Q: What does r²SCAN give for Nb3GeO6 (P6322)?
A: The volume per atom is 13.2 Å³ per atom.

Q: What does r²SCAN give for wurtzite-derived β-copper gallium oxide?
A: The volume per atom is 11.8 Å³ per atom.
In experiments on it, the volume is 11.90 Å³/atom (293 K, diffraction).